Simulation summary

Task: estimate the HSE06 result for GaAlN2 (#160).
Answer: calculated minimum direct band gap 3.908 eV

Q: What does GW (G₀W₀@HSE06) give for Cd3S2Se (Cmc21)?
A: The calculated minimum direct band gap is 2.315 eV.

Q: What does DD-RSH-CAM give for Cs2LiSb (F-43m)?
A: The calculated minimum direct band gap is 1.856 eV.

Task: estimate the DD-r²SCANH result for chalcopyrite MgSiAs2.
Answer: calculated minimum direct band gap 1.953 eV
Experiment gives it an optical gap of 1.83 eV (at an unstated temperature).

Q: What does optB88-vdW give for In2CdGeO6 (#148)?
A: The calculated minimum direct band gap is 1.142 eV.

Task: estimate the SCAN+rVV10 result for Cd4MgSSe4 (#44).
Answer: calculated minimum direct band gap 1.300 eV

Task: estimate the PBE0 result for Sn3Si11 (R3m).
Answer: calculated minimum direct band gap 1.468 eV

Q: What does HSE06 give for PtSn2HfS8 (#12) ((100) plane strained biaxially by -3%)?
A: The calculated minimum direct band gap is 1.549 eV, the elastic strain energy is 10.31 meV/atom and the mean in-plane normal stress in the tension-positive convention is -2.596 GPa.

Q: What does r²SCAN+rVV10 give for Na2RbCsBrCl3 (#8)?
A: The calculated minimum direct band gap is 4.644 eV.

Q: What does OFR2 give for CdZnAt4 (#17) (applied [010]–[001] shear of +1.8%)?
A: The calculated minimum direct band gap is 1.976 eV.

Q: What does PBE0 give for 1T-HfS2 (P-3m1) (+1.5% biaxial strain in the (0001) plane)?
A: The calculated minimum direct band gap is 3.473 eV.

Task: estimate the r²SCAN0 result for Li2KSb (#166).
Answer: calculated minimum direct band gap 2.049 eV